Calculated properties

YTaN2O in Pmc21, no. 26 by HSE06 => calculated smallest direct gap 3.802 eV, hole mass (harmonic mean over directions) 0.863 m_e; vs measured: YTaN2O (alloy, Pnma): band gap 2.1 eV (diffuse reflectance)
Hf3Fe8Ga in Cm, no. 8, neutral Fe vacancy (V_{Fe}) (site 3 of 4), supercell size: 36 atoms, reference: pure elements by r2SCAN+rVV10 (remark: doubtful: it includes the strain energy of another functional's geometry) => formation energy 2.89 eV
Ag3AsO4 in P-1, no. 2, neutral Ag interstitial (Ag_{i}), cell size N_atoms = 32 by PBEsol => calculated gap between filled and empty levels 0.000 eV
NbO2I in Pnma, no. 62 by HSE06+D3(BJ) => reflectance at 589 nm 25.36 %, refractive index at 589 nm 2.994, extinction coefficient at 589 nm 0.305, refractive index at 193 nm 2.135, extinction coefficient at 193 nm 1.377
CaZn2AlSi(0 1 0) slab in Imm2, no. 44, t_film = 12.3 Å by LDA (remark: doubtful: it includes the strain energy of another functional's geometry) => surface energy 1.17 J/m²
CaFeO2Cl(1 0 0) slab in C2/m, no. 12, t_film = 9.4 Å by r2SCAN (remark: not the ground state) => magnetic moment 0.80 μB per atom
Cu2ZnAl2(1 0 0) slab in Pmmn, no. 59, t_film = 6.1 Å by r2SCAN => calculated band gap 0.00 eV
CuRhF6 in R-3, no. 148, neutral H interstitial (H_{i}), cell size N_atoms = 32 by r2SCAN => net spin moment of the cell 6.999 μB, largest spin moment on one atom 0.928 μB
MgSc5Pt4 in P4/mmm, neutral Mg-on-Sc antisite (site 1 of 3), 40-atom cell, from the pure elements by vdW-DF2 (remark: doubtful: it includes the strain energy of another functional's geometry) => formation energy 0.31 eV
SrO2 in Immm, (100) surface, 14.7 Å film by HSE06 => calculated band gap 3.38 eV
Fe3Pt2Ni7 in P4/mmm, no. 123, neutral Ni vacancy (V_{Ni}) (next to 4 Fe, 6 Ni and 2 Pt), cell size N_atoms = 48 by BEEF-vdW => density of states within about 0.4 eV of the Fermi level 0.903 states/eV per atom, spin polarisation near the Fermi level -59.07 %, net spin moment of the cell 56.45 μB, largest spin moment on one atom 3.047 μB
W5CrN6 in P3m1, no. 156, neutral W-on-Cr antisite (W_{Cr}), supercell size: 48 atoms, reference: pure elements by r2SCAN => formation energy 1.86 eV